Task: estimate the HSEsol result for a (1 0 0)-oriented GaAlO₃ surface (No. 31) (6.1 Å film) (remark: doubtful: the cells may differ in a second way, such as a distortion that only some of them made, so their differences needn't come from the stated change).
Answer: electron affinity 3.71 eV

Q: What does DFT-r2SCAN give for Ir₇Pt (No. 65)?
A: The density of states within about 0.4 eV of the Fermi level is 0.994 states/eV per atom.

Q: What does DFT-PBE give for a (0 0 1)-oriented In surface (No. 225) (16.4 Å film)?
A: The theoretical band gap is 0.00 eV.
When bulk In (I4/mmm) is measured, the band gap is 0 eV (a metal, no gap).

Task: estimate the DFT-PBE result for a (1 0 0)-oriented Cu₅Al surface (No. 12) (19.0 Å film).
Answer: surface energy 1.35 J/m2

Task: estimate the DFT (LDA) result for a (101̄0)-oriented Cd₃Zn₃TeS₂Se₃ surface (No. 157) (18.9 Å film).
Answer: electron affinity 4.47 eV

Q: What does DFT-PBE give for a W dopant on a Ta site (W_Ta) (7-fold site) in Ta₃NbO₁₀ (No. 25) (1 in 6)?
A: The lattice constant a is 3.850 Å, the lattice constant b is 7.452 Å, the lattice constant c is 6.226 Å, the mean distance from the doped site to its 7 nearest neighbours is 2.126 Å and the change in volume per atom is 0.076 %.

Q: What does DFT-PBE give for the (100) surface of LaAlO3 (I4/mcm) (5.4 Å film)?
A: The ionization energy is 5.64 eV.

Task: estimate the PET-OMat-S (machine-learned potential) result for a neutral Te vacancy (site 6 of 6) in a sheet of BiSb3Te6 (20-atom cell, from the pure elements).
Answer: formation energy 1.34 eV

Q: What does HSE06@PBE give for a (112̄0)-oriented Ga₂AlAs₃ surface (No. 156) (4.0 Å film)?
A: The theoretical band gap is 2.41 eV.

Task: estimate the PBE+D3(BJ) result for Ti₂N₂ClBr (No. 25).
Answer: lattice constant a 3.298 Å, lattice constant b 3.925 Å, lattice constant c 8.026 Å, density 3.822 g/cm³, mean distance to the nearest neighbour 2.174 Å and mean spacing of the layers 8.026 Å

Task: estimate the SevenNet-0 (machine-learned potential) result for KMg₄AsO₃ (No. 187).
Answer: formation energy -1.69 eV/atom

Q: What does DFT-PBEsol give for a (1 1 0)-oriented CaF2-type NiSi₂ surface (17.3 Å film)?
A: The work function is 4.73 eV.
Experiment gives NiSi2 (Fm-3m) a work function of 5.03 eV.

Task: estimate the SCAN result for a neutral C interstitial in CoSi2 (I4/mmm) (under -1.2% of biaxial strain in the (001) plane, 24-atom cell, Si-rich) (remark: doubtful: it includes the strain energy of another functional's geometry).
Answer: formation energy 3.15 eV

Q: What does DFT-PBE give for HfTiVN₃ (No. 44)?
A: The lattice constant a is 3.060 Å, the lattice constant b is 4.351 Å, the lattice constant c is 9.178 Å, the density is 8.679 g/cm³, the mean distance to the nearest neighbour is 2.125 Å and the shortest distance between two atoms is 2.097 Å.

Task: estimate the DFT-PBE result for a (112̄0)-oriented In₂Ga₂P₃As surface (No. 160) (6.1 Å film).
Answer: theoretical band gap 0.56 eV

Task: estimate the optB86b-vdW result for ZrSnHf₂Si₄O₁₆ (No. 71) (remark: doubtful: it includes the strain energy of another functional's geometry).
Answer: formation energy -2.90 eV/atom